Q: What does TPSSh give for tetragonal spinel GeCu₂O₄ (remark: not the ground state)?
A: The theoretical largest energy gap near the Fermi level is 1.578 eV, the theoretical E_LUMO − E_HOMO is 1.578 eV and the largest atomic spin magnetic moment is 0.684 μB.
As measured, it has an ordered moment of 0.89 μB (for Cu, 2 K, neutron powder diffraction).

Task: estimate the HSE06 result for a neutral Zr vacancy in Zr2Ir3In2 (space group R-3m) (28-atom cell, from the pure elements) (remark: doubtful: it includes the strain energy of another functional's geometry).
Answer: formation energy 4.8 eV

Task: estimate the r²SCAN+D3(BJ) result for Hf₃Zr₂Se₇Te₃ (space group P3m1, No. 156).
Answer: cell parameter a 3.823 Å and c lattice constant 31.98 Å

Task: estimate the HSEsol result for a sheet of Po2Bi2S (space group R-3m) (2 layers).
Answer: VBM depth below vacuum 5.1 eV

Task: estimate the vdW-DF2 result for Tl2HfBr2I4 (space group C2/m).
Answer: enthalpy of formation -1.3 eV atom⁻¹

Q: What does PBEsol+D3(BJ) give for CsRb₂Ag₃AsP (space group R3m, No. 160) (remark: doubtful: it includes the strain energy of another functional's geometry)?
A: The mixing energy relative to CsRb₂Ag₃As₂ and CsRb₂Ag₃P₂ in the R3̄m structure is -0.513 meV atom⁻¹.

Task: estimate the MS2 result for a Cu_Ta center in orthorhombic lanthanum orthotantalate (1 in 4) (remark: doubtful: it includes the strain energy of another functional's geometry).
Answer: ΔE_sub 11.3 eV

Q: What does HSE06 give for Ba3CaTe2Se2 (space group Cmmm)?
A: The theoretical band gap Eg is 2.4 eV.

Task: estimate the DD-RSH-CAM result for a neutral He interstitial in LaBSiO5 (space group P31) (24-atom cell) (remark: doubtful: the cells may differ in a second way, such as a distortion that only some of them made, so their differences needn't come from the stated change).
Answer: theoretical largest energy gap near the Fermi level 9.540 eV and theoretical E_LUMO − E_HOMO 9.540 eV

Q: What does r2SCAN give for the (100) surface of Ti2Ga5 (space group P4/mbm) (4.5 Å film)?
A: The vacuum work function is 3.9 eV.

Q: What does PBEsol+D3 give for the (010) surface of LaPbO2Cl (space group P21/m) (8.2 Å film)?
A: The EA is 1.7 eV.

Q: What does B3PW91 give for an As_N center in Na₅MoNO₄ (space group Cmcm, No. 63) (1 in 4)?
A: The theoretical largest energy gap near the Fermi level is 3.260 eV and the theoretical E_LUMO − E_HOMO is 3.260 eV.